According to PBEsol on HSE06 bands + SOC, zinc-blende CdSe (space group F-43m, no. 216) (at a pressure of 1 GPa) has an electron mobility (directional average, 300 K) of 762.6 cm² V⁻¹ s⁻¹ and a hole mobility μ_h at room temperature (averaged over directions) of 54.47 cm² V⁻¹ s⁻¹. In experiments on CdSe (zincblende, F-43m) at ambient pressure, the hole mobility is 10 cm²/(V s) (intrinsic). In experiments on CdSe (β, F-43m) at ambient pressure, the electron mobility is 500 cm²/(V s) (single crystal, 300 K, largest measured, nearly pure).

According to PBEsol on HSE06 bands + SOC, MoSi2-type OsAl2 (-1% (110) biaxial strain) has an electron mobility (directional average, 300 K) of 116.0 cm² V⁻¹ s⁻¹, an average electron mobility in the strained plane at room temperature of 120.7 cm² V⁻¹ s⁻¹ and a μ_n (300 K, normal to strain plane) of 106.7 cm² V⁻¹ s⁻¹.

At the PBEsol on HSE06 bands + SOC level, wurtzite ZnO (space group P63mc) (at 8 GPa) shows an electron mobility (directional average, 300 K) of 257.4 cm² V⁻¹ s⁻¹, an electron mobility in the ab plane at room temperature of 280.4 cm² V⁻¹ s⁻¹ and an electron mobility along the c axis at room temperature of 211.3 cm² V⁻¹ s⁻¹. In the lab, ZnO (P63mc) at ambient pressure shows an electron mobility of 150 cm²/(V s) (in the basal plane). In the lab, ZnO (adamantine, P63mc) at ambient pressure shows an electron mobility of 200 cm²/(V s) (300 K, Hall mobility). In the lab, ZnO (wurtzite, P63mc) at ambient pressure shows an electron mobility of 170 cm²/(V s) (single crystal, along c, 300 K, Hall mobility).

According to PBEsol on HSE06 bands + SOC, AlBAs2 (space group R3m, no. 160) (-1.5% (0001) biaxial strain) has an electron mobility (directional average, 300 K) of 374.3 cm² V⁻¹ s⁻¹, an average electron mobility in the strained plane at room temperature of 313.1 cm² V⁻¹ s⁻¹, a μ_n (300 K, normal to strain plane) of 496.7 cm² V⁻¹ s⁻¹, a hole mobility μ_h at room temperature (averaged over directions) of 689.0 cm² V⁻¹ s⁻¹, a ⟨μ_h⟩ in the strained plane (300 K) of 939.1 cm² V⁻¹ s⁻¹ and a μ_h (300 K, perpendicular to the strained plane) of 188.9 cm² V⁻¹ s⁻¹.

According to PBEsol on HSE06 bands + SOC, zinc-blende InP (space group F-43m) (-1% biaxial strain in the (001) plane) has an electron mobility (directional average, 300 K) of 3693 cm² V⁻¹ s⁻¹, an average electron mobility in the strained plane at room temperature of 3709 cm² V⁻¹ s⁻¹, a μ_n (300 K, normal to strain plane) of 3662 cm² V⁻¹ s⁻¹, a hole mobility μ_h at room temperature (averaged over directions) of 220.0 cm² V⁻¹ s⁻¹, a ⟨μ_h⟩ in the strained plane (300 K) of 234.7 cm² V⁻¹ s⁻¹ and a μ_h (300 K, perpendicular to the strained plane) of 190.5 cm² V⁻¹ s⁻¹. In the lab, unstrained InP (F-43m) shows an electron mobility of 4700 cm²/(V s) (300 K, Hall mobility, highest experimental value) and a hole mobility of 150 cm²/(V s) (low-field).

At the PBEsol on HSE06 bands + SOC level, wurtzite BeO (at a pressure of 10 GPa) shows an electron mobility (directional average, 300 K) of 391.3 cm² V⁻¹ s⁻¹, an electron mobility in the ab plane at room temperature of 401.7 cm² V⁻¹ s⁻¹ and an electron mobility along the c axis at room temperature of 370.4 cm² V⁻¹ s⁻¹.

At the PBEsol on HSE06 bands + SOC level, BN (space group F-43m, no. 216) shows an electron mobility (directional average, 300 K) of 1148 cm² V⁻¹ s⁻¹, an average electron mobility in the strained plane at room temperature of 1148 cm² V⁻¹ s⁻¹, a μ_n (300 K, normal to strain plane) of 1148 cm² V⁻¹ s⁻¹, a hole mobility μ_h at room temperature (averaged over directions) of 340.1 cm² V⁻¹ s⁻¹, a ⟨μ_h⟩ in the strained plane (300 K) of 340.1 cm² V⁻¹ s⁻¹ and a μ_h (300 K, perpendicular to the strained plane) of 340.1 cm² V⁻¹ s⁻¹. Experimentally, it has an electron mobility of 200 cm²/(V s) (zincblende, n-type, highest achieved, donor density 6e16 cm-3) and a hole mobility of 500 cm²/(V s) (cubic, 300 K, p-type, acceptor concentration 5e18 cm-3).

According to PBEsol on HSE06 bands + SOC, GaAlN2 (space group P3m1) has an electron mobility (directional average, 300 K) of 1053 cm² V⁻¹ s⁻¹, an electron mobility in the ab plane at room temperature of 1131 cm² V⁻¹ s⁻¹, an electron mobility along the c axis at room temperature of 895.0 cm² V⁻¹ s⁻¹, a hole mobility μ_h at room temperature (averaged over directions) of 40.62 cm² V⁻¹ s⁻¹, a 300 K ab-plane hole mobility μ_h of 50.59 cm² V⁻¹ s⁻¹ and a μ_h (∥ c, 300 K) of 20.67 cm² V⁻¹ s⁻¹. In experiments on Al0.5Ga0.5N (alloy, P63mc), the electron mobility is 74 cm²/(V s) (film, 4.4e+18 carriers per cm³, n-type, Si-In co-doped) and the electron mobility is 33.6 cm²/(V s) (film, doped, 1.4e+18 carriers per cm³, 295 K, Hall mobility, van der Pauw Hall effect). In experiments on Al0.5Ga0.5N (alloy, wurtzite, P63mc), the hole mobility is 2.7 cm²/(V s) (film, 2.2e+17 carriers per cm³, p-type, Mg-doped, on AlN/sapphire template).

According to PBEsol on HSE06 bands + SOC, ordered In0.5Al0.5N (space group P3m1, no. 156) (+0.8% (0001) biaxial strain) has an electron mobility (directional average, 300 K) of 915.6 cm² V⁻¹ s⁻¹, an average electron mobility in the strained plane at room temperature of 901.0 cm² V⁻¹ s⁻¹, a μ_n (300 K, normal to strain plane) of 944.7 cm² V⁻¹ s⁻¹, a hole mobility μ_h at room temperature (averaged over directions) of 34.95 cm² V⁻¹ s⁻¹, a ⟨μ_h⟩ in the strained plane (300 K) of 44.33 cm² V⁻¹ s⁻¹ and a μ_h (300 K, perpendicular to the strained plane) of 16.21 cm² V⁻¹ s⁻¹.

According to PBEsol on HSE06 bands + SOC, BeZnS2 (space group P-4m2, no. 115) (under uniaxial strain of -1.2% in the [001] direction) has an electron mobility (directional average, 300 K) of 114.7 cm² V⁻¹ s⁻¹, an electron mobility parallel to the applied stress at room temperature of 113.1 cm² V⁻¹ s⁻¹, a mean electron mobility transverse to the applied stress at room temperature of 115.4 cm² V⁻¹ s⁻¹, a hole mobility μ_h at room temperature (averaged over directions) of 88.97 cm² V⁻¹ s⁻¹, a hole mobility parallel to the applied stress at room temperature of 90.97 cm² V⁻¹ s⁻¹ and a μ_p (⊥ stress, avg., 300 K) of 87.97 cm² V⁻¹ s⁻¹.

According to PBEsol on HSE06 bands + SOC, GaAlP2 (space group P-4m2) (+2.4% biaxial strain in the (110) plane) has an electron mobility (directional average, 300 K) of 347.6 cm² V⁻¹ s⁻¹, an average electron mobility in the strained plane at room temperature of 455.1 cm² V⁻¹ s⁻¹, a hole mobility μ_h at room temperature (averaged over directions) of 371.2 cm² V⁻¹ s⁻¹, a ⟨μ_h⟩ in the strained plane (300 K) of 307.0 cm² V⁻¹ s⁻¹ and a μ_h (300 K, perpendicular to the strained plane) of 499.5 cm² V⁻¹ s⁻¹.

According to PBEsol on HSE06 bands + SOC, 2H-SiC (space group P63mc) (+3% biaxial strain in the (0001) plane) has an electron mobility (directional average, 300 K) of 605.9 cm² V⁻¹ s⁻¹ and a μ_n (300 K, normal to strain plane) of 255.9 cm² V⁻¹ s⁻¹. As measured, SiC (4H, P63mc) has an electron mobility of 400 cm²/(V s) (1e+18 carriers per cm³, approximate value).

At the PBEsol on HSE06 bands + SOC level, ordered Cd0.5Zn0.5S (space group P-4m2, no. 115) (+2.4% (001) biaxial strain) (remark: doubtful) shows an electron mobility (directional average, 300 K) of 393.7 cm² V⁻¹ s⁻¹, an average electron mobility in the strained plane at room temperature of 399.4 cm² V⁻¹ s⁻¹, a μ_n (300 K, normal to strain plane) of 382.2 cm² V⁻¹ s⁻¹, a hole mobility μ_h at room temperature (averaged over directions) of 26.88 cm² V⁻¹ s⁻¹, a ⟨μ_h⟩ in the strained plane (300 K) of 27.01 cm² V⁻¹ s⁻¹ and a μ_h (300 K, perpendicular to the strained plane) of 26.64 cm² V⁻¹ s⁻¹.

At the PBEsol on HSE06 bands + SOC level, 1T-SnS2 (-0.5% (0001) biaxial strain) shows an electron mobility (directional average, 300 K) of 73.29 cm² V⁻¹ s⁻¹, an average electron mobility in the strained plane at room temperature of 79.20 cm² V⁻¹ s⁻¹, a μ_n (300 K, normal to strain plane) of 61.45 cm² V⁻¹ s⁻¹, a hole mobility μ_h at room temperature (averaged over directions) of 13.58 cm² V⁻¹ s⁻¹, a ⟨μ_h⟩ in the strained plane (300 K) of 5.859 cm² V⁻¹ s⁻¹ and a μ_h (300 K, perpendicular to the strained plane) of 29.03 cm² V⁻¹ s⁻¹. When unstrained SnS2 (P-3m1) is measured, the electron mobility is 50 cm²/(V s) (single crystal).

At the PBEsol on HSE06 bands + SOC level, rutile SnO2 shows an electron mobility (directional average, 300 K) of 345.3 cm² V⁻¹ s⁻¹, an electron mobility in the ab plane at room temperature of 296.3 cm² V⁻¹ s⁻¹ and an electron mobility along the c axis at room temperature of 443.4 cm² V⁻¹ s⁻¹. Experiment gives SnO2 (P42/mnm) an electron mobility of 250 cm²/(V s) (bulk, approximate value), an electron mobility of 260 cm²/(V s) (single crystal, undoped) and an electron mobility of 240 cm²/(V s) (single crystal, 295 K, Hall mobility, Hall effect).

At the PBEsol on HSE06 bands + SOC level, wurtzite BP (space group P63mc) (remark: doubtful) shows an electron mobility (directional average, 300 K) of 3398 cm² V⁻¹ s⁻¹, an electron mobility in the ab plane at room temperature of 2711 cm² V⁻¹ s⁻¹, an electron mobility along the c axis at room temperature of 4772 cm² V⁻¹ s⁻¹, an average electron mobility in the strained plane at room temperature of 3741 cm² V⁻¹ s⁻¹, a μ_n (300 K, normal to strain plane) of 2711 cm² V⁻¹ s⁻¹ and a hole mobility μ_h at room temperature (averaged over directions) of 1937 cm² V⁻¹ s⁻¹. When BP (F-43m) is measured, the electron mobility is 40 cm²/(V s) (300 K). When BP (sphalerite, low-temperature, F-43m) is measured, the hole mobility is 70 cm²/(V s) (298 K). When BP (zincblende, F-43m) is measured, the electron mobility is 120 cm²/(V s) (300 K, drift mobility) and the electron mobility is 40 cm²/(V s) (300 K, approximate).